Computed values

crystal & space group & functional & est. first 4f-to-5d transition energy of Ce(III) in absorption [eV] \\
\hline
TlCaI$_3$ & Cmcm & PBEsol ΔSCF, scaled to measurement & 3.30 \\
YOF & P21/c & PBEsol ΔSCF, scaled to measurement & 3.57 \\
palmierite-type tristrontium phosphate & - & PBEsol ΔSCF, scaled to measurement & 4.38 \\
Ca$_2$P$_2$Se$_6$ & P2$_1$/c & PBEsol ΔSCF, scaled to measurement & 2.92 \\